Calculated properties

Within rev-vdW-DF2, AlGa3N3Sb in P3m1, no. 156 is found to have a lattice constant a of 3.167 Å, a lattice constant c of 13.96 Å, a density of 5.480 g/cm³, a mean distance to the nearest neighbour of 2.037 Å, a shortest distance from Al to its first shell of neighbours of 1.898 Å and a longest distance from Al to its first shell of neighbours of 1.917 Å.

When unstrained O3W (P21/c) is measured, the volume is 13.22 Å³/atom (diffraction). ReO3-type O3W (-1.5% strain applied along the [110] axis) was studied in PET-OMAD-S (machine-learned potential), where its volume equals 13.7 Å³ per atom.

As measured, MnSi (P213) has a volume of 11.82 Å³/atom (diffraction). Within LDA, MnSi in P6_3/mmc, no. 194 (initially wurtzite) (remark: doubtful) is found to have a volume of 15.0 Å³ per atom.

Cd2MoO8W in P2, no. 3 was studied in PBEsol, where its shortest distance from Mo to its first shell of neighbours equals 1.771 Å and its longest distance from Mo to its first shell of neighbours equals 1.906 Å.

HfO10Zr4 in I4/m, no. 87 (+0.5% equibiaxial strain in (100)) was studied in SevenNet-l3i5 (machine-learned potential), where its lowest optical phonon at the zone centre (negative if imaginary) equals 79.23 cm⁻¹.

HfSSe in P3m1 was studied in MS2, where its calculated band gap equals 0.71 eV.

IrO4Ru in Cmmm, no. 65 (-2.25% (100) biaxial strain, out-of-plane dimension fixed) was studied in MACE-MPA-0 (machine-learned potential), where its energy relative to the unstrained cell equals 23.86 meV/atom and its mean in-plane stress, positive in tension equals -16.54 GPa.

Within PBE+U, HgO4SbV in P4_322, no. 95 is found to have a volume of 16.8 Å³ per atom.